Simulation summary

r2SCAN predicts that dysprosium orthoaluminate perovskite has a density of 7.78 g/cm³ and an energy above competing phases of -10 meV/atom. In experiments on DyAlO3 (Pnma), the density is 7.702 g/cm³ (perovskite, from unit-cell volume). r2SCAN gives NbS (P-6m2) a volume of 15.6 Å³/atom. Measurements on NbS (P-6m2) find a volume of 15.55 Å³/atom (diffraction). r2SCAN+rVV10 predicts that L10 PtPd (P4/mmm, #123) has a spin polarisation of the current, negative for the minority spin of -4 %, a root-mean-square Fermi velocity of 4.40 10⁵ m/s, a lowest plasma frequency of any direction of 7.28 eV, a resistivity times mean free path of 4.6 10⁻¹⁶ Ω m², a resistivity times mean free path, along the best axis of 4.5 10⁻¹⁶ Ω m² and a resistivity times mean free path, along the worst axis of 4.8 10⁻¹⁶ Ω m². r2SCAN gives tetragonal ZnCdMg2O4 (I-42m, #121) a density of 4.71 g/cm³, an energy above competing phases of 99 meV/atom and a cohesive energy of 4.28 eV/atom. r2SCAN gives Bi4O7 (P-1) a density of 9.15 g/cm³, an energy above competing phases of -13 meV/atom and a cohesive energy of 3.83 eV/atom. r2SCAN+rVV10 predicts that tetragonal SnRb2Te5 (I4/mcm, #140) has a volume of 36.5 Å³/atom. HSE06 predicts that SnSiTe3 (C2/m) has a computed band gap of 0.55 eV. r2SCAN+rVV10 gives the (0 1 0) surface plane of monoclinic Cd3Se2S (Cc, #9) a surface energy of 0.52 J/m2. HSE06 gives monoclinic Li2Cr2O7 (lithium bichromate) (C2/c, #15) a computed band gap of 3.81 eV. Meep, on r2SCAN+rVV10 predicts that hexagonal In4RhNiTm3 (P-6, #174) has a wire grid's extinction ratio at 193 nm of 14.0 dB and a wire grid's transmittance at 193 nm of 28 %. anisotropic Eliashberg theory in r2SCAN gives orthorhombic NiY2 (Pnma, #62) (spin-orbit: if heavy) a superconducting temperature by anisotropic Eliashberg theory in r2SCAN, with any correction for spin-orbit coupling of 2.0 K. isotropic Eliashberg theory in r2SCAN gives HfTi2N3 (Immm) a superconducting temperature by isotropic Eliashberg theory of 11.0 K.